DFT results

Compound & Space group & System & Functional & Calculated minimum direct band gap [eV] & measured \\
\hline
alpha-GeTe & R3m & +1.5% (0001) biaxial strain & revPBE & 0.847 & - \\
SrHgOTe & Cmcm & - & HSE06@PBE & 0.726 & - \\
AlBN$_2$ & P$\bar{4}$m2 & - & GW (G0W0 from PBE) & 4.446 & - \\
YSc$_2$InN$_4$ & P4mm & -1.5% (001) biaxial strain & GW (G0W0 from PBE) & 1.243 & - \\
GeSe$_2$ & Fdd2 & +2.25% (001) biaxial strain & DFT-HSE06 & 2.547 & unstrained GeSe2 (P21/c): band gap = 2.74 eV (at an unstated temperature) \\
Ga$_2$AlP$_3$ & P3m1 & - & RPBE+D3(BJ) & 2.023 & - \\
Li$_2$TaAsO$_6$ & P4/m & - & GW (G0W0 from PBE) & 3.264 & - \\
Mg$_3$Zn$_2$CdS$_3$Se$_3$ & P31m & uniaxial strain ε = -1.2% along [0001] & HSE06@PBE & 2.871 & - \\
Tl$_2$Te$_5$ & I4/m & - & r2SCAN+rVV10 & 0.272 & - \\
Zr$_3$GeO$_8$ & Cmmm & - & DFT-PBE & 2.389 & - \\
ordered Cd$_{0.5}$Zn$_{0.5}$Se$_{0.5}$Te$_{0.5}$ & Pm & +1% (001) biaxial strain & DFT-PBE & 0.553 & - \\
BeZnS$_2$ & P3m1 & - & DFT-PBEsol & 2.970 & - \\
Rb2FBr & P4/mbm & at 8 GPa & HSE06@PBE & 5.848 & - \\
ordered Mg$_{0.75}$Zn$_{0.25}$O & Pmm2 & -1.5% (010) biaxial strain & HSE06@PBE & 4.546 & - \\
HgTe & P3221 & -2% biaxial strain in the (0001) plane & HSE06@PBE & 1.184 & unstrained HgTe (F-43m): band gap = 0.0 eV (300 K) \\
ordered PbS$_{0.5}$Se$_{0.5}$ & R$\bar{3}$m & - & HSEsol & 0.805 & PbS0.5Se0.5 (alloy, Fm-3m): band gap = 0.33 eV (300 K) \\